| Compound | Space group | experiment | Method | Total magnetic moment per atom [μ_B/atom] |
|---|---|---|---|---|
| Rh₃GdC | #221 | saturation moment per atom 1.402 μB (cubic perovskite, powder, in a saturating field, SQUID magnetometry) | r²SCAN | 0.00 |
| PuRb₃Br₇ | #8 | - | r2SCAN+rVV10 | 0.00 |
| Ga₃MnMg₂ | #63 | - | r²SCAN | 0.00 |
| Ga₄AgTe₇ | #31 | - | r2SCAN+rVV10 | 0.00 |